DFT results

According to evGW0, chalcopyrite MgP2Si (I-42d) (structure relaxed at the r²SCAN level) has a computed direct gap E_g^dir of 2.43 eV. When it is measured, the band gap is 2.34 eV (chalcopyrite, UV-vis-NIR transmittance).
At the PBE+D3 level, inverse spinel CuFe2O4 (Imma) (remark: D3 may have made this false) shows a magnetic moment of 0.14 μB per atom. Measurements on CuFe2O4 (spinel, Fd-3m) find a saturation moment per atom of 0.186 μB (0 K).
At the optB86b-vdW level, CoLi3MnNiO6 (C2) shows a magnetic moment of 0.08 μB per atom.
At the DFT (LDA) level, NiAs-type PtSn (P63/mmc) shows an enthalpy of formation of -0.60 eV per atom. When PtSn (P63/mmc) is measured, the formation enthalpy is -117 kJ/mol, or -0.607 eV/atom (NiAs type, 298 K).
At the CAM-B3LYP level, wurtz-kesterite Li2Se4SnZn (structure relaxed at the r²SCAN level) shows a computed electronic band gap of 5.11 eV. When it is measured, the band gap is 2.0 eV (powder, diffuse reflectance).
At the LAK level, diaspore (AlHO2) shows an average volume per atom of 7.5 Å³ per atom. Experiment gives it a volume of 7.38 Å³/atom (diffraction).
According to r2SCAN0, the copper antimonide Cu2Sb (P4/nmm) has an a-axis length of 3.985 Å and a c lattice constant of 6.119 Å. When it is measured, a = 4, c = 6.092 Å (tetragonal).
At the DFT-PBEsol level, the copper zinc tin selenide Cu2ZnSnSe4 (I-42m) shows an a-axis length of 5.661 Å and a c lattice constant of 11.305 Å. In the lab, it shows a = 5.681, c = 11.34 Å (stannite, 300 K).
At the LAK level, the samarium bismuth tungsten oxide SmBiW2O9 (Pnma) (remark: 4f levels left out) shows a computed direct gap E_g^dir of 3.78 eV.
At the r2SCAN0 level, KSi2P3 (C2/c) (on the r2SCAN structure) shows a computed direct gap E_g^dir of 2.59 eV.
According to B3LYP, O5S2Sm2Ti2 (I4/mmm) (structure relaxed at the r²SCAN level) (remark: 4f levels left out) has a computed electronic band gap of 2.25 eV. As measured, O5S2Sm2Ti2 (I4/mmm) has a band gap of 2.1 eV.
According to RPBE, zinc-blende InAs (F-43m) has a second-order elastic constant C33 of 65.4 GPa, a second-order elastic constant C44 of 32.1 GPa and a second-order elastic constant C66 of 32.1 GPa. In experiments on it, the C44 is 39.5 GPa (single crystal, 293 K, ultrasonic).
At the r2SCAN+D3 level, hexagonal WC (P-6m2) shows an enthalpy of formation of -0.19 eV per atom. When it is measured, the formation enthalpy is -38.1 kJ/mol (hexagonal, 298 K, error above 10%).
At the r2SCAN0 level, orthorhombic Ag2O4S shows an a-axis length of 5.741 Å, a lattice constant b of 10.523 Å and a c lattice constant of 12.588 Å. Experimentally, Ag2O4S (Fddd) has a = 5.82 Å (oF56, on the paper's own axes).
At the AM05 level, BaMn2P2 (I4/mmm) shows a second-order elastic constant C33 of 118 GPa, a second-order elastic constant C44 of 57.5 GPa and a second-order elastic constant C66 of 83.5 GPa.
At the rVV10 level, the barium zinc vanadium oxide Ba2ZnV2O8 (P21/c) shows an enthalpy of formation of -2.79 eV per atom.
At the r2SCANh level, the tungsten boride W5B21 (P63/m) shows an average volume per atom of 8.4 Å³ per atom.
According to vdW-DF-cx, Heusler InNi2Ti has a magnetic moment of 0.00 μB per atom.
At the PBE+D3 level, CKN (Pmmn) shows an a-axis length of 4.161 Å, a lattice constant b of 6.108 Å and a c lattice constant of 5.306 Å. In the lab, CKN (Pmmn) shows a = 4.192 Å (5 K, neutron powder diffraction, on the paper's own axes).
At the G0W0@PBE level, Mg3Al2Si3O12 (Ia-3d) (on the r2SCAN structure) shows a computed electronic band gap of 8.23 eV. In the lab, it shows a band gap of 8.7 eV (pyrope, 300 K, normal-incidence specular reflectance).
At the HSE06, corrected for spin-orbit coupling level, α-Bi2O3 shows a computed direct gap E_g^dir of 3.38 eV. Measurements on Bi2O3 (β, tetragonal, P-421c) find a band gap of 2.58 eV.
According to DFT-PBEsol, the magnesium gallium sulfide MgGa2S4 (C2/c) has an a-axis length of 12.765 Å, a lattice constant b of 22.573 Å, a c lattice constant of 6.375 Å and a β of 108.58 degrees.
At the r2SCANh level, Cl2CuO2Sr2 (I4/mmm) shows an enthalpy of formation of -2.40 eV per atom.
At the r2SCAN0 level, antifluorite K2Se (Fm-3m) (using the r2SCAN-rVV10 relaxed structure) shows a computed electronic band gap of 3.92 eV.
According to PBE0, the gallium antimonide GaSb (remark: without LO-TO splitting) has an ω_max(Γ) of 228 cm-1. Experiment gives it a highest zone-centre phonon of 225.6 cm⁻¹ (zinc blende, Raman scattering).
According to RPBE, YbB6 (Pm-3m) has a longitudinal elastic wave velocity of 6.78 km s⁻¹, a transverse sound velocity v_t of 3.81 km s⁻¹ and a Debye characteristic temperature of 531 K. Measurements on it find a Debye temperature of 265 K (298 K, from elastic constants, derived from measured elastic constants).
At the MS2 level, chalcopyrite ZnGeP2 (I-42d) shows an incompressibility of 88 GPa. As measured, it has a bulk modulus of 79 GPa (energy-dispersive x-ray diffraction in a diamond anvil cell).
At the r2SCAN+D3 level, B2 NiGa (Pm-3m) shows an enthalpy of formation of -0.39 eV per atom. Experiment gives NiGa (Pm-3m) a formation enthalpy of -89.81 kJ/mol (powder, 298 K, direct synthesis calorimetry).
According to HSE06+D3, ErPdBi intermetallic (F-43m) has an a-axis length of 6.508 Å. When it is measured, a = 6.595 Å (300 K, powder X-ray diffraction).
According to rVV10, TiRh intermetallic (P4/mmm) has an enthalpy of formation of -0.73 eV per atom. In the lab, TiRh (phase not stated) shows a formation enthalpy of -143 kJ/mol (calorimetry at 1400 K, high-temperature mixing calorimetry).
At the optB88-vdW level, the cesium thulium cadmium telluride CsTmCdTe3 (Cmcm) shows an average volume per atom of 36.8 Å³ per atom. In the lab, CsTmCdTe3 (Cmcm) shows a volume of 36.54 Å³/atom (293 K, diffraction).
According to r2SCAN+D4, hexagonal B2Re has an incompressibility of 360 GPa. In experiments on B2Re (P63/mmc), the bulk modulus is 383 GPa (hexagonal B2Re type, 295 K, resonant ultrasound spectroscopy).